DFT results

When unstrained ZnS (F-43m) is measured, the highest zone-centre phonon is 277 cm⁻¹ (Raman scattering at room temperature). At the Stillinger-Weber (force field) level, zinc-blende ZnS (+1.6% [001] uniaxial strain) (remark: without LO-TO splitting) shows a maximum zone-center phonon frequency (no LO-TO splitting) of 472 cm-1. According to PET-OMat-S (machine-learned potential), ordered InCl₀.₅Br₀.₅ (Amm2) (remark: without LO-TO splitting) has a maximum zone-center phonon frequency (no LO-TO splitting) of 111 cm-1. At the SevenNet-0 (machine-learned potential) level, Pb₂ZrTiO₆ (Pmm2) (remark: without LO-TO splitting) shows a maximum zone-center phonon frequency (no LO-TO splitting) of 714 cm-1. In the lab, unstrained BaReH9 (P63/mmc) shows a highest zone-centre phonon of 1991 cm⁻¹ (powder, Raman spectroscopy). At the DFT (PBE) level, BaReH9 (P63/mmc) (on the lattice of SrReH9) (remark: without LO-TO splitting) shows a maximum zone-center phonon frequency (no LO-TO splitting) of 2143 cm-1. At the DFT (PBEsol) level, CuAlTe₂ (P3m1) ((0001) biaxial strain, ε = -2%) (remark: without LO-TO splitting) shows a maximum zone-center phonon frequency (no LO-TO splitting) of 351 cm-1. At the DFT (PBEsol) level, ε-TiH₂ (I4/mmm) (remark: without LO-TO splitting) shows a maximum zone-center phonon frequency (no LO-TO splitting) of 1372 cm-1. According to DFT (PBEsol), Cu₂InAlO₄ (P3̄m1) ((101̄0) biaxial strain, ε = -2%) (remark: without LO-TO splitting) has a maximum zone-center phonon frequency (no LO-TO splitting) of 790 cm-1. In the lab, unstrained Si3N4 (P63/m) shows a highest zone-centre phonon of 1047 cm⁻¹ (Raman). According to MACE-MPA-0+D3(BJ) (machine-learned potential), β-Si₃N₄ ((0001) biaxial strain, ε = -2.4%) (remark: without LO-TO splitting) has a maximum zone-center phonon frequency (no LO-TO splitting) of 1060 cm-1. Experiment gives unstrained GeTe (rhombohedral, R3m) a highest zone-centre phonon of 123 cm⁻¹ (A1 mode, Raman). At the PET-MAD-S 1.6 (machine-learned potential) level, rhombohedral GeTe ((0001) biaxial strain, ε = +0.8%) (remark: without LO-TO splitting) shows a maximum zone-center phonon frequency (no LO-TO splitting) of 144 cm-1. According to DFT (PBEsol), C15 ZrV₂ ((001) biaxial strain, ε = +2.4%) (remark: without LO-TO splitting) has a maximum zone-center phonon frequency (no LO-TO splitting) of 249 cm-1. At the SevenNet-0 (machine-learned potential) level, zinc-blende TaN (remark: without LO-TO splitting) shows a maximum zone-center phonon frequency (no LO-TO splitting) of 201 cm-1. At the SevenNet-l3i5 (machine-learned potential) level, AlInO₃ (R3c) (remark: without LO-TO splitting) shows a maximum zone-center phonon frequency (no LO-TO splitting) of 669 cm-1. At the DFT (PBEsol) level, antifluorite Na₂Se (remark: without LO-TO splitting) shows a maximum zone-center phonon frequency (no LO-TO splitting) of 181 cm-1. When SrTiO3 (cubic perovskite, Pm-3m) is measured, the highest zone-centre phonon is 544 cm⁻¹ (single crystal, 300 K, infrared ellipsometry). According to DFT (PBEsol), SrTiO₃ (Amm2) (remark: without LO-TO splitting) has a maximum zone-center phonon frequency (no LO-TO splitting) of 544 cm-1. At the DFT (PBE) level, BaCdBiF (P4/nmm) (-2% [001] uniaxial strain) (remark: without LO-TO splitting) shows a maximum zone-center phonon frequency (no LO-TO splitting) of 197 cm-1. At the DFT (PBE) level, GeHfO₄ (P4̄2₁m) (remark: without LO-TO splitting) shows a maximum zone-center phonon frequency (no LO-TO splitting) of 779 cm-1. According to DFT-LDA, fluorite-type CoSi2 (Fm-3m) (-1% biaxial strain in the (111) plane) (remark: without LO-TO splitting) has a maximum zone-center phonon frequency (no LO-TO splitting) of 364 cm-1. At the PET-OMAD-S (machine-learned potential) level, MoAlN2 (P4/mmm) (on the lattice of MoVN2) (remark: without LO-TO splitting) shows a maximum zone-center phonon frequency (no LO-TO splitting) of 648 cm-1. According to DFT-LDA, L10 CoPt (remark: without LO-TO splitting) has a maximum zone-center phonon frequency (no LO-TO splitting) of 235 cm-1. According to DFT (PBE), Mg₂CdZnS₄ (Pm) (remark: without LO-TO splitting) has a maximum zone-center phonon frequency (no LO-TO splitting) of 344 cm-1. At the GFN1-xTB (tight binding) level, HfSi₅N₈ (Pm) (remark: without LO-TO splitting) shows a maximum zone-center phonon frequency (no LO-TO splitting) of 964 cm-1. At the CHGNet 0.3.0 (machine-learned potential) level, Zn2SeTe (R3m) (-2% uniaxial strain along [0001]) (remark: without LO-TO splitting) shows a maximum zone-center phonon frequency (no LO-TO splitting) of 168 cm-1. At the r2SCAN meta-GGA level, WRe (Cmmm) (+2% biaxial strain in the (100) plane, other dimensions held) (remark: doubtful: differences from other cells or methods may come from unequal k-meshes, smearings or other settings; without LO-TO splitting) shows a maximum zone-center phonon frequency (no LO-TO splitting) of 173 cm-1. According to DFT (PBE), hexagonal perovskite RbNiCl₃ ((0001) biaxial strain, ε = -2.25%) (remark: without LO-TO splitting) has a maximum zone-center phonon frequency (no LO-TO splitting) of 274 cm-1.